Simulation summary

[GGA-PBE] LiAuSn(112̄0) surface (space group P6₃/mmc, hexagonal), 9.5 Å film: mean distance to the nearest neighbour = 2.806 Å, distance between the film's outermost nuclei = 7.658 Å, shortest distance between two atoms = 2.717 Å
[vdW-DF2] B20 NiSi: calculated band gap = 0.0 eV; vs experiment: NiSi (Pnma): band gap = 0 eV (metallic, no gap)
[GGA-PBEsol] CdZn5S4TeSe (space group Cm): density = 4.902 g/cm³, mean distance to the nearest neighbour = 2.370 Å, lattice constant a = 13.15 Å, lattice constant b = 3.943 Å, lattice constant c = 11.16 Å, β of the conventional cell = 115.1 °
[DFT-LDA] YInGeMoS₈ (space group I4̄m2, tetragonal) (remark: doubtful): density of states within about 0.4 eV of the Fermi level = 0.283 states/eV per atom
[GGA-PBEsol] bct In(100) surface, 11.5 Å film: surface energy = 0.6 J/m²; vs experiment: In (I4/mmm): mean surface energy = 0.63 J/m² (generally measured just below the melting point)
[GGA-PBEsol] B2 MnPd: density of states within about 0.4 eV of the Fermi level = 0.578 states/eV per atom, largest spin moment on one atom = 3.770 μB; vs experiment: MnPd (P4/mmm): ordered moment = 4.4 μB (for Mn, neutron diffraction)
[GGA-PBEsol] Li2AgF6 (space group P42/mnm), (100) surface, 9.5 Å film: electron affinity = 8.5 eV
[SevenNet-0 (machine-learned potential)] Ba2TiNbO6 (space group Cmmm), F substituting for O (next to 2 Ti), 1 in 18: substitution energy = -0.4 eV
[GGA-PBEsol] gamma-TeO₂ (remark: doubtful: it includes the strain energy of another functional's geometry): formation energy = -1.1 eV per atom; vs experiment: TeO2 (P43212): formation enthalpy = -322.7 kJ/mol (298.15 K)
[PET-OMat-S (machine-learned potential)] PbHg₂Sn₂S₅ (space group I4/mmm, tetragonal) (remark: doubtful: the cell's symmetry or starting geometry may have kept it from a lower structure): volume = 24 Å³ per atom
[r2SCAN meta-GGA] ordered AlSe₀.₅S₀.₅, nanosheet: electron affinity = 3.9 eV
[GGA-PBE] zinc-blende AlAs (space group F-43m): lattice constant a = 5.733 Å, density = 3.592 g/cm³, mean distance to the nearest neighbour = 2.482 Å, mean distance from Al to its 4 nearest neighbours = 2.482 Å; vs experiment: a = 5.63 Å (cubic), density = 3.76 g/cm³ (zincblende, calculated from lattice parameter)
[DFT-LDA] SnTe₂ (space group I4₁/amd, tetragonal), neutral missing Te atom, 24-atom cell: density of states within about 0.4 eV of the Fermi level = 0.518 states/eV per atom
[GGA-PBEsol] Ti₂Mo₃(100) surface (space group C2/m, monoclinic), 19.0 Å film: surface energy = 2.5 J/m²
[DFT-LDA] ordered ReS₁.₅Se₀.₅ (space group Pm, monoclinic), Cl substituting for Se, 1 in 4: density of states within about 0.4 eV of the Fermi level = 0.341 states/eV per atom
[GGA-PBEsol] AlCu(110) surface (space group P4/mmm, tetragonal), 9.8 Å film: surface energy = 1.3 J/m²